Calculated properties

r2SCAN run on Ra2HgSn (Amm2) finished: formation enthalpy = -0.6 eV/atom
r2SCAN+rVV10 run on TiCdAl38Sb40 (#81) finished: formation enthalpy = -0.2 eV/atom
r2SCAN+rVV10 run on TaZn2 (#227) finished: formation enthalpy = -0.2 eV/atom
r2SCAN run on Nb2V4Si5 (#72) finished: formation enthalpy = -0.7 eV/atom
PBEsol run on LuNiZnGe2 (#119) finished: formation enthalpy = -0.5 eV/atom
r2SCAN+rVV10 run on RaTe (#225) finished: formation enthalpy = -2.0 eV/atom
PBEsol run on LaWB4 (#55) finished: formation enthalpy = -0.5 eV/atom
r2SCAN run on Rb2TiMo3O12 (#5) finished: formation enthalpy = -2.4 eV/atom
r2SCAN run on CoNi4Be8 (#121) finished: formation enthalpy = -0.2 eV/atom
LDA run on CoBe6 (#148) finished: formation enthalpy = -0.1 eV/atom
r2SCAN run on Ti2Nb2Zn (#139) finished: formation enthalpy = -0.1 eV/atom
PBE0 run on Mg2Ti3O8 (#1) finished: formation enthalpy = -3.1 eV/atom
rev-vdW-DF2 run on N2O (#62) finished: formation enthalpy = 0.0 eV/atom
r2SCAN run on Cs3Au7In10 (#164) finished: formation enthalpy = -0.3 eV/atom
HSE06 run on TeO2 (#43) finished: formation enthalpy = -0.9 eV/atom; vs experiment: TeO2 (P41212): formation enthalpy -322.7 kJ/mol, or -1.115 eV per atom
r2SCAN+rVV10 run on GaSb (#57) finished: formation enthalpy = 0.0 eV/atom; vs experiment: GaSb (zincblende, F-43m): formation enthalpy -44 kJ/mol (298 K)
r2SCAN+U run on NaCuO2 (#12) finished: formation enthalpy = -1.1 eV/atom
r2SCAN run on HfGe2N4 (#164) finished: formation enthalpy = -0.7 eV/atom
r2SCAN+rVV10 run on CaSn3Ge4Te8 (#8) finished: formation enthalpy = -0.3 eV/atom
r2SCAN run on Th3RuAsO4Te (#129), no spin finished: formation enthalpy = -3.0 eV/atom
r2SCAN+rVV10 run on FeSeS (Pmn21) finished: formation enthalpy = -0.4 eV/atom
HSE06 run on TlIn(PO4)(OH) (Pna21) finished: formation enthalpy = -1.8 eV/atom
r2SCAN run on CeBi6O12 (#2) finished: formation enthalpy = -1.6 eV/atom
r2SCAN+rVV10 run on CsInI2 (#62) finished: formation enthalpy = -1.2 eV/atom